Calculated properties

* Hf$_3$SiO$_8$ (Immm), Imm2 ordering: HSE06 theoretical band gap 4.40 eV
* ZrPtGe (F-43m): SCAN theoretical band gap 1.51 eV
* HfSiC$_2$ (P3m1), lattice fixed to that of TiSiC$_2$: r2SCAN theoretical band gap 1.07 eV
* LiBiHfPbO$_6$ (F-43m), under an applied pressure of 9 GPa: LDA theoretical band gap 1.08 eV
* ordered CuBr$_{0.5}$I$_{0.5}$ (P3m1): HSE03 theoretical band gap 1.98 eV
* TaNbO$_5$ (Pm): PW91 theoretical band gap 1.80 eV
* ordered Ge$_{0.5}$Si$_{0.5}$O$_2$ (Cc), -1% isotropic strain within the (100) plane: revTPSS theoretical band gap 4.52 eV
* Sc$_2$Ge$_2$Se$_5$ (P-3m1): GW (G₀W₀@PBE) theoretical band gap 1.16 eV
* InGaAlP$_3$ (P3m1), shear strain of +1.2% between the [1-100] and [0001] directions: HSE06@PBE theoretical band gap 1.74 eV
* CaSnPbCl$_6$ (P312), +1.2% isotropic strain within the (0001) plane: optB88-vdW theoretical band gap 2.82 eV
* Na4Ag4SeSTe2 (I4mm): HSE06@PBE theoretical band gap 0.94 eV
* orthorhombic copper germanium selenide, ε$_{biax}$ = -1.5% in the (001) plane, all other strains zero: r2SCAN theoretical band gap 0.00 eV [experimental value: unstrained Cu2GeSe3 (Imm2): band gap 0.78 eV]